Simulation summary

## Ga4NPAs2 (space group #82), biaxially strained by -1% in the (001) plane
PET-OMAD-S (machine-learned potential) results
volume: 18 Å³ per atom

## ordered PbZr0.5Ti0.5O3 (space group #123), under 5 GPa pressure
PBEsol results
change in volume: -2.635 %

## bismuth(III) phosphate (space group #14), at the lattice parameters of BiAsO4
PBEsol results
mean distance to the nearest neighbour: 1.696 Å
mean distance from the P site to its 4 nearest neighbours: 1.573 Å

## Fe3Au (space group Pm-3m)
MACE-MPA-0 (machine-learned potential) results
formation energy: 0.1 eV per atom

## ZrPtS2Se2, 2D form
GFN1-xTB (tight binding) results
hole mass (harmonic mean over directions): 2.162 m_e

## B1 barium selenide, under 0.5 GPa pressure
PET-OMat-S (machine-learned potential) results
volume: 37 Å³ per atom
observed: BaSe (Fm-3m) at ambient pressure: volume 35.94 Å³/atom (diffraction)

## MnFeNi6 (space group P4/mmm)
LDA results
magnetic moment: 1.2 μB per atom

## ordered Sn0.125Si0.875C (space group #156)
PET-OMAD-S (machine-learned potential) results
formation energy: -0.1 eV per atom

## Cd2PI (space group #156), biaxially strained by -2.4% in the (0001) plane, cell otherwise fixed
LDA results
lowest optical phonon at the zone centre (negative if imaginary): 25.05 cm⁻¹

## luzonite-type Ga0.75In0.25N
GFN1-xTB (tight binding) results
Vickers hardness (empirical estimate): 6.829 GPa
longitudinal speed of sound in a polycrystal: 5.184 km/s
transverse speed of sound in a polycrystal: 2.814 km/s
elastic Debye temperature: 389.6 K

## SrYbMg4Bi4 (space group #12)
SevenNet-0 (machine-learned potential) results
remark: without LO-TO splitting
highest zone-center phonon: 218 cm⁻¹

## AuNiPdSn (space group #156), biaxially strained by +1.2% in the (11-20) plane
PBEsol results
lattice constant a: 4.004 Å
lattice constant c: 5.195 Å
density: 11.26 g/cm³
mean distance to the nearest neighbour: 2.513 Å
shortest distance from Ni to its first shell of neighbours: 2.491 Å
longest distance from Ni to its first shell of neighbours: 2.636 Å

## CdMnSSe (space group P3m1), spins ferromagnetic
TPSS results
remark: doubtful: it includes the strain energy of another functional's geometry
formation energy: -0.5 eV per atom

## tantalum tetratelluride (space group #124), biaxially strained by -1.2% in the (001) plane
PET-MAD-S 1.6 (machine-learned potential) results
volume: 30 Å³ per atom
observed: unstrained TaTe4 (P4cc): volume 28.89 Å³/atom (diffraction)

## ordered CuIn0.5Al0.5O2 (space group #164)
PBE results
remark: doubtful
hole mass (harmonic mean over directions): 3.100 m_e

## SrMgS2 (space group #166)
PBEsol results
lattice constant a: 3.950 Å
lattice constant c: 19.31 Å
density: 3.362 g/cm³
mean distance to the nearest neighbour: 2.734 Å

## Pb2Si (space group Imm2), -0.75% uniaxial strain along [100]
MACE-MPA-0 (machine-learned potential) results
energy relative to the unstrained cell: 0.143 meV/atom
uniaxial stress, positive in tension: -0.174 GPa

## Ga5AlP6 (space group P3m1), +1% uniaxial strain along [1-100], other dimensions held
LDA results
calculated band gap: 1.1 eV

## CaZn3Te4 (space group #38)
mBJ results
electron effective mass: 0.22 electron masses

## rock salt copper(II) oxide
PBE results
bulk modulus: 178 GPa

## TaNb2C3 (space group #71)
PBE results
remark: doubtful: it includes the strain energy of another functional's geometry
formation energy: -0.6 eV per atom

## Sn3N4 (space group P31c), +1.2% uniaxial strain along [1-100]
PBEsol results
lattice constant a: 9.177 Å
lattice constant c: 6.568 Å
density: 5.762 g/cm³
mean distance to the nearest neighbour: 2.032 Å
shortest distance from Sn to its first shell of neighbours: 2.026 Å
longest distance from Sn to its first shell of neighbours: 2.065 Å
observed: unstrained Sn3N4 (γ, spinel, Fd-3m): density 7.42 g/cm³

## TiIrBr6 (space group #5)
PBE+D3(BJ) results
magnetic moment: 0.1 μB per atom

## ordered Ge2.5Sn0.5N4 (space group #6), biaxially strained by +0.5% in the (100) plane
PBE results
calculated band gap: 1.3 eV

## tetragonal lanthanum oxychloride (space group #129), biaxially strained by -3% in the (001) plane
PBE results
static dielectric constant: 15
observed: LaOCl (P4/nmm): static permittivity 10.8 (nanostructure, along c)

## thortveitite-type cadmium pyrovanadate, biaxially strained by -3.6% in the (001) plane
HSE06 results
calculated band gap: 3.9 eV

## Nb4CN3 (space group #164), biaxially strained by -0.8% in the (11-20) plane
PBEsol results
strain normal to the (11-20) plane: 0.506 %

## cobalt monosulfide (space group #194), under 2 GPa pressure
PET-OMat-S (machine-learned potential) results
volume: 12 Å³ per atom
observed: CoS (P63/mmc) at ambient pressure: volume 12.66 Å³/atom (diffraction)

## ordered Sc0.125Ga0.25Al0.625N (space group #111)
PET-MAD-S 1.6 (machine-learned potential) results
lowest optical phonon at the zone centre (negative if imaginary): 172.1 cm⁻¹

## rhombohedral barium titanium oxide, +1% strain applied along the [0001] axis
PBE results
mean transverse strain: -0.080 %

## WSe2, sheet, +2% biaxial strain in its plane
PBEsol results
ionization energy: 5.2 eV

## ordered HgSe0.8Te0.2 (space group #119), +0.5% strain applied along the [100] axis
PBEsol results
energy relative to the unstrained cell: 0.092 meV/atom
uniaxial stress, positive in tension: 0.203 GPa